Simulation summary

Q: What does DFT (PBEsol) give for Ga$_2$MgGeN$_4$ in I$\bar{4}$?
A: The bulk elastic modulus is 174 GPa.

Task: estimate the PW91 result for LaCa$_3$Ge$_8$ in P$\bar{4}$m2 (remark: doubtful: it includes the strain energy of another functional's geometry).
Answer: ΔE$_f$ -0.47 eV atom⁻¹

Q: What does HSE06@PBE give for ordered W$_{0.5}$Mo$_{0.5}$Se$_{0.25}$Te$_{1.75}$ in Pm?
A: The calculated minimum direct energy gap is 1.298 eV.

Task: estimate the PET-MAD-S 1.6 (machine-learned potential) result for NbZrHfN$_3$ in I4mm (+3% biaxial strain in the (001) plane).
Answer: average volume per atom 12.2 Å3/atom

Task: estimate the DFT (PBEsol) result for AlGa$_2$BN$_4$ in Pm.
Answer: lattice parameter along the a axis 4.271 Å, cell parameter along the b axis 2.991 Å, lattice constant c 6.024 Å, density ρ 5.033 g/cm³, mean distance to the closest neighbouring atom 1.745 Å and β (conventional cell) 90.09 degrees

Task: estimate the MACE-MPA-0 (machine-learned potential) result for ordered Sn$_{0.2}$Si$_{0.8}$ in R3m (+1.5% biaxial strain in the (0001) plane).
Answer: elastic strain energy 4.642 meV/atom and avg. in-plane stress (+ = tension) 2.101 GPa

Task: estimate the PET-OMat-S (machine-learned potential) result for RuHfN$_2$ in P4/mmm.
Answer: bulk elastic modulus 263 GPa

Q: What does GFN1-xTB (tight binding) give for PbSi$_3$C$_4$ in P3m1 (+0.75% uniaxial strain along [11-20])?
A: The softest optical mode frequency at q = 0 (negative if unstable) is 91.48 cm⁻¹.

Task: estimate the DFT (PBEsol) result for Si2GeSn in P3m1 (-1.6% uniaxial strain along [11-20]).
Answer: mean transverse strain ε$_{trans}$ 0.351 %

Q: What does MS2 give for NiIrGe$_2$ in Pmn2$_1$?
A: The density of states within about 0.2 eV of the Fermi energy is 0.170 states/eV per atom.

Task: estimate the PET-OMat-S (machine-learned potential) result for InLaAs in I4$_1$md (remark: without LO-TO splitting).
Answer: maximum zone-center phonon frequency (no LO-TO splitting) 172 cm⁻¹

Task: estimate the DFT (PBE) result for Rb$_2$Mg$_2$SbBi in P4mm (+1% uniaxial strain along [001]).
Answer: elastic strain energy 0.205 meV/atom and uniaxial stress (tension positive) 0.196 GPa

Task: estimate the DFT (PBE) result for PdPt$_3$GeSi$_3$ in Pm (-1.5% biaxial strain in the (100) plane).
Answer: longest Ge–neighbour distance in the first coordination sphere 2.930 Å and strain perpendicular to the (100) plane 1.597 %

Task: estimate the DFT (PBEsol) result for ordered In$_{0.5}$Ga$_{0.5}$P in P3m1.
Answer: lattice parameter along the a axis 3.986 Å, lattice constant c 6.593 Å, density ρ 4.512 g/cm³, mean distance to the closest neighbouring atom 2.405 Å, distance from indium to the closest atom in its first coordination shell 2.493 Å and longest In–neighbour distance in the first coordination sphere 2.544 Å

Task: estimate the PET-MAD-S 1.6 (machine-learned potential) result for Rh2O3(III)-type indium oxide (-3% biaxial strain in the (001) plane).
Answer: elastic strain energy 18.56 meV/atom and avg. in-plane stress (+ = tension) -7.916 GPa

Q: What does DFT (PBEsol) give for ZrGa$_2$PbO$_6$ in R32?
A: The density ρ is 7.871 g/cm³, the mean distance to the closest neighbouring atom is 2.021 Å, the lattice parameter along the a axis is 5.449 Å, the lattice constant c is 13.14 Å and the average distance from the Pb site to its 3 nearest neighbors is 2.390 Å.

Task: estimate the DFT (PBEsol) result for tausonite (strontium titanate) (+3% biaxial strain in the (001) plane, other dimensions held) (remark: without LO-TO splitting).
Answer: maximum zone-center phonon frequency (no LO-TO splitting) 499 cm⁻¹
In experiments on unstrained SrTiO3 (cubic perovskite, Pm-3m), the highest zone-centre phonon is 544 cm⁻¹ (single crystal, 300 K, infrared ellipsometry).

Q: What does GFN1-xTB (tight binding) give for ordered Ga$_{0.5}$Al$_{0.5}$As in Cm?
A: The average volume per atom is 22.8 Å3/atom.

Q: What does SCAN give for a two-dimensional crystal of TiSSe (on the lattice of MoSSe) (remark: doubtful)?
A: The ionization potential is 6.06 eV.

Task: estimate the PET-OMat-S+D3(BJ) (machine-learned potential) result for ordered LiTa$_{0.5}$Nb$_{0.5}$O$_3$ in R3 (-1.5% biaxial strain in the (0001) plane).
Answer: average volume per atom 10.9 Å3/atom

Task: estimate the PET-MAD-S 1.6 (machine-learned potential) result for GeSi5N8 in Pm (-2.25% uniaxial strain along [001]).
Answer: elastic strain energy 4.906 meV/atom and uniaxial stress (tension positive) -6.479 GPa

Task: estimate the PET-OMat-S (machine-learned potential) result for V$_3$Se$_4$ in C2/m (-1% biaxial strain in the (001) plane).
Answer: average volume per atom 17.7 Å3/atom
In the lab, unstrained V3Se4 (C2/m) shows a volume of 18.24 Å³/atom (diffraction).

Q: What does DFT-LDA give for ordered W$_{0.5}$Mo$_{0.5}$S$_{1.25}$Se$_{0.75}$ in Cm (+6.75% shear strain between [001] and [010])?
A: The hole conductivity effective mass (directional harmonic mean) is 0.758 m0.

Task: estimate the DFT (PBE) result for ZrBaS$_2$ in R$\bar{3}$m (+0.75% uniaxial strain along [1-100]).
Answer: average volume per atom 23.5 Å3/atom

Task: estimate the PBE0@PBE result for alpha-beryllium chloride (+4.5% uniaxial strain along [001]).
Answer: calculated bandgap energy 8.57 eV

Task: estimate the DFT-LDA result for Sr3Ru2SnO9 in P4/mmm (remark: doubtful: it includes the strain energy of another functional's geometry).
Answer: ΔE$_f$ -2.32 eV atom⁻¹

Q: What does PW91 give for omega-tantalum?
A: The calculated bandgap energy is 0.00 eV.
In the lab, Ta (phase not stated) shows a band gap of 0 eV (a metal, no gap).

Q: What does optB88-vdW give for zinc blende Sn$_{0.5}$Ge$_{0.5}$?
A: The average volume per atom is 29.8 Å3/atom.

Task: estimate the r2SCAN+rVV10 result for ordered PdGe$_{0.25}$Si$_{0.75}$ in Pm (on the lattice of Ni4GeSi3).
Answer: density of states within about 0.2 eV of the Fermi energy 0.194 states/eV per atom

Task: estimate the optB88-vdW result for Pd$_5$Ti in F$\bar{4}$3m (on the lattice of ZrPd5).
Answer: density of states within about 0.2 eV of the Fermi energy 0.825 states/eV per atom

Q: What does rSCAN give for a two-dimensional crystal of PbGeCTe (+1% biaxial strain in its plane)?
A: The density of states within about 0.2 eV of the Fermi energy is 0.222 states/eV per atom, the elastic strain energy is 3.369 meV/atom and the average in-plane stress σ$_{2D}$ (+ tensile, − compressive) is 2.349 N/m.

Task: estimate the DFT (PBEsol) result for a two-dimensional crystal of SnZrSe$_4$ (+4.8% uniaxial strain in its plane, at right angles to a shortest lattice vector, other dimensions held).
Answer: density of states within about 0.2 eV of the Fermi energy 0.196 states/eV per atom, elastic strain energy 14.87 meV/atom and 2D uniaxial stress σ (positive in tension) 2.343 N/m